First-principles data

Calculations on Co1 Ni1 Sc2 Zn2 Zr2 in I4mm, #107 with hybrid DFT (HSE06) (remark: without LO-TO splitting) yield a highest phonon wavenumber at q = 0 (without LO–TO splitting) of 256 cm⁻¹.
With DFT-PBEsol, we obtain for MgCdPt2In2 in P-4m2 (-2% biaxial strain in the (001) plane) (remark: without LO-TO splitting) a highest phonon wavenumber at q = 0 (without LO–TO splitting) of 244 cm⁻¹.
Calculations on Ag1 C1 N1 O1 in P2$_1$/m, #11 with HSE06+D3 (remark: without LO-TO splitting) yield a highest phonon wavenumber at q = 0 (without LO–TO splitting) of 2306 cm⁻¹. Experiment gives it a highest zone-centre phonon of 2152 cm⁻¹ (powder, FT-IR absorption).
Calculations on CdI2-type PdTe$_2$ (+2% [11$\bar{2}$0] uniaxial strain) with DFT-PBEsol (remark: without LO-TO splitting) yield a highest phonon wavenumber at q = 0 (without LO–TO splitting) of 183 cm⁻¹.
Calculations on AuGeAs2 in C2/m (+1.5% biaxial strain in the (010) plane) with DFT-PBEsol (remark: without LO-TO splitting) yield a highest phonon wavenumber at q = 0 (without LO–TO splitting) of 232 cm⁻¹.
Calculations on Al1 O2 S1 Y1 in P4mm, #99 with DFT-PBEsol (remark: without LO-TO splitting) yield a highest phonon wavenumber at q = 0 (without LO–TO splitting) of 628 cm⁻¹.
With DFT-PBEsol, we obtain for C2 Ge1 P1 Zr4 in P$\bar{6}$m2, #187 (remark: without LO-TO splitting) a highest phonon wavenumber at q = 0 (without LO–TO splitting) of 535 cm⁻¹.
Calculations on ordered CdS$_{0.25}$Se$_{0.25}$Te$_{0.5}$ in R3m, #160 with Stillinger-Weber (force field) (remark: without LO-TO splitting) yield a highest phonon wavenumber at q = 0 (without LO–TO splitting) of 343 cm⁻¹.
Calculations on Al7 As5 P1 Sb1 in R3m, #160 with DFT-PBEsol (remark: without LO-TO splitting) yield a highest phonon wavenumber at q = 0 (without LO–TO splitting) of 431 cm⁻¹.
Calculations on In1 Rh2 Zn1 in Fm$\bar{3}$m, #225 with hybrid DFT (HSE06) (remark: without LO-TO splitting) yield a highest phonon wavenumber at q = 0 (without LO–TO splitting) of 206 cm⁻¹.
With rVV10, we obtain for beta-V$_2$O$_5$ (+2.4% [100] uniaxial strain) (remark: without LO-TO splitting) a highest phonon wavenumber at q = 0 (without LO–TO splitting) of 1043 cm⁻¹. When unstrained V2O5 (P21/m) is measured, the highest zone-centre phonon is 1017 cm⁻¹ (powder, Raman spectroscopy).
Calculations on In4AlAs2P3 in Imm2 with PET-OMAD-S (machine-learned potential) (remark: without LO-TO splitting) yield a highest phonon wavenumber at q = 0 (without LO–TO splitting) of 382 cm⁻¹.
With DFT (r2SCAN), we obtain for F1 I3 K2 V1 in Immm, #71 (remark: without LO-TO splitting) a highest phonon wavenumber at q = 0 (without LO–TO splitting) of 333 cm⁻¹.
Calculations on Pb1 Se6 Si2 Sn1 in P312, #149 with rVV10 (remark: without LO-TO splitting) yield a highest phonon wavenumber at q = 0 (without LO–TO splitting) of 477 cm⁻¹.
Calculations on B1 Ni2 in P$\bar{6}$2m, #189 with DFT-PBEsol (remark: without LO-TO splitting) yield a highest phonon wavenumber at q = 0 (without LO–TO splitting) of 569 cm⁻¹.
Calculations on InAl2GaAs2Sb2 in Pm with DFT-PBEsol (remark: without LO-TO splitting) yield a highest phonon wavenumber at q = 0 (without LO–TO splitting) of 350 cm⁻¹.